C8H16Au2N8Ni (C2/m): calculated and measured properties

Volume
- expt.: 10.92 Å³/atom (193 K, diffraction)
- calculated, r2SCAN+rVV10: 10.15 Å³/atom